Simulation summary

rev-vdW-DF2 predicts that dibarium nitride (space group R-3m) has a volume of 35.6 Å³/atom. Measurements on Ba2N (R-3m) find a volume of 35.03 Å³/atom (293 K, diffraction). PET-OMat-S (machine-learned potential) predicts that TaNbN2 (space group P-6m2) has a volume of 10.8 Å³/atom. PET-OMAD-S (machine-learned potential) predicts that C1 N2 Se1 Sr6 (space group P4/mmm) has a volume of 24.5 Å³/atom. r2SCAN+rVV10 gives manganese (space group Fm-3m) (remark: doubtful) a volume of 10.4 Å³/atom. Measurements on Mn (I-43m) find a volume of 12.20 Å³/atom (diffraction). DFT (PBE) predicts that the W-Ni compound W3Ni (space group Pm-3m) has a volume of 14.9 Å³/atom. PBE+D3 predicts that PbGeCS (space group P3m1) has a volume of 20.8 Å³/atom. PET-OMat-S (machine-learned potential) gives cubic gallium phosphide a volume of 20.9 Å³/atom. Measurements on GaP (F-43m) find a volume of 20.24 Å³/atom (diffraction). r2SCAN+D4 predicts that hexagonal zinc sulfide has a volume of 19.4 Å³/atom. In the lab, ZnS (P63mc) shows a volume of 19.81 Å³/atom (diffraction). r2SCAN meta-GGA gives HfNbGe4 (hafnium niobium germanide) (space group F222) a volume of 16.9 Å³/atom. MACE-MPA-0 (machine-learned potential) gives BaSrZr2O6 (space group Fm-3m) a volume of 15.1 Å³/atom. PET-OMat-S (machine-learned potential) gives Mo6PbS8 (space group R-3) (+1.2% biaxial strain in the (0001) plane) a volume of 19.6 Å³/atom. Experiment gives unstrained Mo6PbS8 (R-3) a volume of 18.63 Å³/atom (diffraction). rev-vdW-DF2 predicts that Mo3ReS8 (space group Pmm2) (-1% biaxial strain in the (010) plane) has a volume of 17.5 Å³/atom. r2SCAN+D3(BJ) predicts that Cu1 P2 Sb1 Se6 (space group C2) has a volume of 24.4 Å³/atom. DFT (PBEsol) predicts that orthorhombic magnesium germanium nitride (uniaxial [010] strain of +1%) has a volume of 11.8 Å³/atom. PET-OMat-S (machine-learned potential) predicts that chalcopyrite AgGaS2 (space group I-42d) has a volume of 22.1 Å³/atom. Measurements on it find a volume of 21.30 Å³/atom (diffraction). r2SCAN meta-GGA predicts that BaZnAsF (space group P4/nmm) (-2.4% uniaxial strain along [100]) has a volume of 21.2 Å³/atom. DFT (PBEsol) gives Ge2 Pd3 Pt1 Si2 (space group Pm) a volume of 15.3 Å³/atom. PET-OMat-S (machine-learned potential) predicts that Ti3SnO8 (titanium tin oxide) (space group C2/m) has a volume of 11.2 Å³/atom. PBE+D3(BJ) gives Mo1 Se2 Te2 Ti1 (space group P-6m2) (-1.6% isotropic strain within the (0001) plane) a volume of 21.8 Å³/atom. PET-OMat-S (machine-learned potential) predicts that Ge1 Ni2 Pt2 Si3 (space group Pm) (uniaxial [100] strain of -2%) has a volume of 14.0 Å³/atom. DFT (PBEsol) gives Ge5 Se7 Sn2 (space group C2/m) a volume of 22.9 Å³/atom. PET-OMat-S+D3(BJ) (machine-learned potential) predicts that Al1 Br2 Cl2 Cu1 (space group Cm) (uniaxial [010] strain of +1%) has a volume of 23.1 Å³/atom. DFT (PBEsol) predicts that LaLuAl2O6 (lanthanum lutetium aluminum oxide) (space group I-42m) (+3% isotropic strain within the (001) plane) has a volume of 10.8 Å³/atom. PET-MAD-S 1.6 (machine-learned potential) predicts that Ge2 Hf1 O6 Zr1 (space group Pmm2) has a volume of 13.9 Å³/atom.